TiVCr₂N₄ (Pmm2)
functional: PBEsol
remark: doubtful
mean atomic volume: 8.7 Å³/atom

GeSSe (Ima2), on the lattice of SiSSe
functional: DSH+SOC
calculated VBM–CBM gap: 2.93 eV

Cd3Hg3SSe5 (P3m1)
functional: HSE06
calculated Eg (direct): 0.593 eV
hole effective mass mh* harmonically averaged over directions: 0.164 m0

ordered Mg₀.₅Hg₀.₅Se (Pm)
functional: r2SCAN
mean atomic volume: 27.8 Å³/atom

Co₄P₆N₁₂S (I4̄3m)
functional: PBEsol
remark: not the ground state
E_form: -0.33 eV per atom

Cu₅Zn₂Ga (I4/mmm), +2.4% uniaxial strain along [110]
functional: PBEsol
calculated VBM–CBM gap: 0.00 eV

sodium trifluorozincate (R3c)
functional: r2SCAN
E_form: -2.78 eV per atom
measured: NaZnF3 (Pnma): formation enthalpy = -1344 kJ/mol (powder, 298 K, solution calorimetry in nitric acid)

Ge3Si7 (Cm)
functional: r2SCAN
mean atomic volume: 20.8 Å³/atom

Pt2HgSn4 (R-3m)
functional: r2SCAN+rVV10
remark: doubtful: it includes the strain energy of another functional's geometry
E_form: -0.38 eV per atom

Ni3Ga (I4/mmm), +0.75% uniaxial strain along [110]
functional: SOGGA11
mean atomic volume: 12.4 Å³/atom

Sb₂S₂Se (Pnnm)
functional: PET-OMAD-S+D3(BJ) (machine-learned potential)
Debye temperature derived from elastic moduli: 244.2 K

IrTeBr (P3m1)
functional: vdW-DF
mean atomic volume: 28.5 Å³/atom

FeB2 (P6/mmm)
functional: LDA
N(E) within ~0.2 eV of EF: 0.710 states/eV per atom
mean magnitude of the group velocity on the Fermi surface: 3.180 10⁵ m/s
spin polarization around the Fermi energy: -33.62 %
highest spin moment of any atom: 0.472 Bohr magnetons

TiV₅Cr₂ (I4/mmm)
functional: PBEsol
N(E) within ~0.2 eV of EF: 1.540 states/eV per atom
Voigt–Reuss–Hill shear modulus: 37.32 GPa
E_Hill: 105.4 GPa
elastic constant C11: 300.3 GPa
elastic constant C12: 151.2 GPa
elastic constant C13: 149.0 GPa

ordered In₀.₅Ga₀.₅Te (P3m1)
functional: HSE06+D3
elastic constant C33: 15.39 GPa
elastic constant C44: 5.34 GPa
isotropic Poisson ratio (VRH): -0.401

TlFeCl₆ (R3̄)
functional: PBEsol
calculated VBM–CBM gap: 0.22 eV

Mn₄Ir₃PtSn₄ (P4̄3m), spins up-up-down-down
functional: r2SCAN
net spin moment: 0.00 μ_B/atom

Co₇Sn₃ (C2/m)
functional: HSE06
remark: doubtful: it includes the strain energy of another functional's geometry
E_form: 0.06 eV per atom

Ti₅MnRh₄ (P4/mmm)
functional: PBEsol
remark: without LO-TO splitting
maximum zone-center phonon frequency (no LO-TO splitting): 345 1/cm

In2Ga2AsSb3 (P4mm)
functional: mBEEF
N(E) within ~0.2 eV of EF: 0.567 states/eV per atom

SrHOBr (C2/m)
functional: PBEsol
Debye temperature derived from elastic moduli: 194.8 K

Cd₃Zn₂S₂Te₃ (Imm2)
functional: PET-MAD-S 1.6 (machine-learned potential)
remark: without LO-TO splitting
maximum zone-center phonon frequency (no LO-TO splitting): 266 1/cm

Mg₂HfPb (P4/mmm)
functional: PBEsol
calculated VBM–CBM gap: 0.00 eV

wolframite-type nickel(II) molybdate, -3% biaxial strain in the (001) plane, other dimensions held
functional: GW (G0W0@r2SCAN)
calculated VBM–CBM gap: 2.20 eV
measured: unstrained NiMoO4 (P2/c): band gap = 1.7 eV (polycrystal, 295 K, optical reflectance edge)

γ′-Ni3Al (Pm-3m)
functional: HSE06
compression modulus: 182 GPa
measured: bulk modulus = 174.3 GPa (γ')

C₄H₃N₃ (Pc), at 1.5 GPa
functional: RS-DDH
calculated VBM–CBM gap: 6.76 eV

Sc6S2Se2Te5 (C2/m), at 1.5 GPa
functional: rev-vdW-DF2
mean atomic volume: 25.7 Å³/atom

Li2CuSbS4 (Pc), -1% biaxial strain in the (001) plane
functional: PBEsol+D3(BJ)
calculated Eg (direct): 0.948 eV

TaNb₂MoS₈ (Pmm2), at 1 GPa
functional: rev-vdW-DF2
mean atomic volume: 18.6 Å³/atom

Ti₂Ni₂SiGe (P2₁/m)
functional: r2SCAN
calculated VBM–CBM gap: 0.00 eV

AgAl₂Te₄ (P4̄2m)
functional: AM05
N(E) within ~0.2 eV of EF: 0.463 states/eV per atom

niobium(IV) fluoride (I4/mmm), +1% biaxial strain in the (001) plane
functional: rVV10
N(E) within ~0.2 eV of EF: 0.628 states/eV per atom
elastic strain energy: 2.222 meV/atom
mean in-plane stress σ∥ (positive = tensile): 2.730 GPa